Benchmark for In2W3O12 (Pbcn)

Volume
- calculated, CHGNet 0.3.0 (machine-learned potential): 19.78 Å³/atom
- calculated, r2SCAN+D3(BJ)+SOC: 18.3 Å³/atom
- calculated, r2SCAN+D3(BJ): 18.32 Å³/atom
- calculated, PET-MAD-S 1.6 (machine-learned potential): 18.66 Å³/atom
- calculated, PBEsol: 18.94 Å³/atom
- calculated, r2SCAN+D3(BJ)-ATM: 18.43 Å³/atom
- calculated, PET-OMAD-S (machine-learned potential): 19.1 Å³/atom
- calculated, r2SCAN: 18.74 Å³/atom
- calculated, AM05: 19.09 Å³/atom
- calculated, HSE06: 19.08 Å³/atom
- experiment: 18.38 Å³/atom (diffraction)